Calculated properties

Calculations on SnSiO₄ in I4̄, no. 82 (uniaxial strain ε = -2.4% along [100]) with DFT (PBEsol) yield a computed smallest valence-to-conduction band gap at the same k-point of 3.543 eV.
Calculations on thortveitite (Sc₂Si₂O₇) with DD-RSH-CAM yield a computed smallest valence-to-conduction band gap at the same k-point of 8.955 eV.
With hybrid DFT (HSE06), we obtain for CsLiSO₄ in F4̄3m, no. 216 (in the CsLiSeO₄ lattice) a computed smallest valence-to-conduction band gap at the same k-point of 6.636 eV.
Calculations on Zn₄Hg₂Se₂TeS₃ in C2, no. 5 with DFT (PBEsol) yield a computed smallest valence-to-conduction band gap at the same k-point of 0.445 eV.
Calculations on Ruddlesden-Popper Ba2SnO4 in I4/mmm with evGW0@r2SCAN yield a computed smallest valence-to-conduction band gap at the same k-point of 5.161 eV.
Calculations on MgZn₂O₃ in I4̄m2, no. 119 (at 2 GPa) with hybrid DFT (HSE06) yield a computed smallest valence-to-conduction band gap at the same k-point of 3.081 eV. Measurements on MgZn2O3 (alloy, P63mc) find a band gap of 3.99 eV (film, optical transmission).
Calculations on In₂O₃ in R3̄, no. 148 ([112̄0], [11̄00] shear strain component = +2.25%) with hybrid DFT (HSE06) yield a computed smallest valence-to-conduction band gap at the same k-point of 2.725 eV. As measured, unstrained In2O3 (Ia-3) has a band gap of 2.6 eV.
With hybrid DFT (HSE06), we obtain for LiNbO3-type MgTiO₃ (uniaxial strain ε = -1.5% along [0001]) a computed smallest valence-to-conduction band gap at the same k-point of 5.248 eV. Experiment gives unstrained MgTiO3 (geikielite, R-3) a band gap of 3.7 eV.
With hybrid DFT (HSE06), we obtain for Li₂NaAuO in P4/mmm, no. 123 a computed smallest valence-to-conduction band gap at the same k-point of 1.987 eV.
With DD-RSH-CAM, we obtain for CsLuSSe in R3m a computed smallest valence-to-conduction band gap at the same k-point of 3.740 eV.
With hybrid DFT (HSE06), we obtain for CaRuO₄ in I4₁/a, no. 88 (biaxially strained by -1% in the (001) plane) a computed smallest valence-to-conduction band gap at the same k-point of 2.185 eV, a largest local magnetic moment (spin contribution) of 0.949 Bohr magnetons, a strain-induced change in total energy of 1.379 meV/atom and an average in-plane stress (tensile positive) of -1.724 GPa.
With B3LYP, we obtain for CN in Pnnm, no. 58 (under uniaxial strain of +1% in the [010] direction, other dimensions fixed) a computed smallest valence-to-conduction band gap at the same k-point of 6.489 eV, a strain-induced change in total energy of 1.039 meV/atom and a uniaxial stress (tension positive) of 5.319 GPa.
Calculations on Na3InI2Cl4 in P-1 (+1% biaxial strain in the (001) plane) with DD-r2SCANH yield a computed smallest valence-to-conduction band gap at the same k-point of 4.699 eV.
With hybrid DFT (HSE06), we obtain for SrLiBi in I4₁md, no. 109 a computed smallest valence-to-conduction band gap at the same k-point of 0.967 eV and a hole effective mass (harmonic mean over directions) of 0.580 m_0.
Calculations on Rb2Li2CaZnSe4 in C222 (+2.25% shear strain between [010] and [001]) with DFT (r2SCAN) yield a computed smallest valence-to-conduction band gap at the same k-point of 2.906 eV.
With hybrid DFT (HSE06), we obtain for BSi₂P in I4̄2d, no. 122 a computed smallest valence-to-conduction band gap at the same k-point of 0.972 eV.
With hybrid DFT (HSE06), we obtain for MgGeN₂ in I4̄2d, no. 122 (biaxially strained by -1.2% in the (110) plane) a computed smallest valence-to-conduction band gap at the same k-point of 4.073 eV. Measurements on MgGeN2 (Pna21) find a band gap of 4.28 eV (film, optical transmittance).
Calculations on MgCd₂HgS₄ in I4̄2m, no. 121 with DFT (r2SCAN) yield a computed smallest valence-to-conduction band gap at the same k-point of 1.611 eV.
Calculations on Lu₃Y₂GaN₆ in P6̄m2, no. 187 (in the Sc₃Y₂GaN₆ lattice) with DSH yield a computed smallest valence-to-conduction band gap at the same k-point of 2.832 eV.
Calculations on GeSi₂ in Imma, no. 74 (biaxially strained by -3% in the (001) plane) with hybrid DFT (HSE06) yield a computed smallest valence-to-conduction band gap at the same k-point of 1.542 eV.
Calculations on Sc₂In₃AlN₆ in C2/m, no. 12 with hybrid DFT (HSE06) yield a computed smallest valence-to-conduction band gap at the same k-point of 3.397 eV.
Calculations on Ba₂SrSnSe₃S in Pm, no. 6 with DFT (r2SCAN) yield a computed smallest valence-to-conduction band gap at the same k-point of 2.186 eV.
Calculations on MgZnO₂ in I4₁/amd, no. 141 (at 2.5 GPa) with hybrid DFT (HSE06) yield a computed smallest valence-to-conduction band gap at the same k-point of 4.973 eV. When MgZnO2 (alloy, P63mc) is measured, the band gap is 4.5 eV (film).
With rVV10, we obtain for TiSnPtS₆ in R3, no. 146 (biaxially strained by +2.4% in the (0001) plane) a computed smallest valence-to-conduction band gap at the same k-point of 0.672 eV.